Compound & Symmetry & Case & Theory & Volume [Å³/atom] & measured \\
\hline
SrAlF6 & Fm-3m & +3.6% biaxial strain in the (001) plane & PBEsol+D3(BJ) & 19.6 & - \\
AuSnSb2 & Cmmm & at 0.5 GPa & hybrid DFT (HSE06) & 25.4 & - \\
Rb2PtSe2 & Immm, #71 & +3.6% biaxial strain parallel to (100) & B3LYP & 33.4 & - \\
AgSnGaF6 & P312, #149 & - & DFT (r2SCAN) & 15.1 & - \\
Mg4ZnSe5 & R-3m, #166 & - & DFT (LDA) & 19.7 & - \\
CaTa2O6 & P-31m & - & DFT (LDA) & 12.7 & CaTa2O6 (Pnma): volume 12.41 Å³/atom (diffraction) \\
AgMgCuSe2 & P2/c, #13 & - & MS-B86bl & 22.9 & - \\
PtCuAl2 & Cmme, #67 & - & r²SCAN+SOC & 13.7 & - \\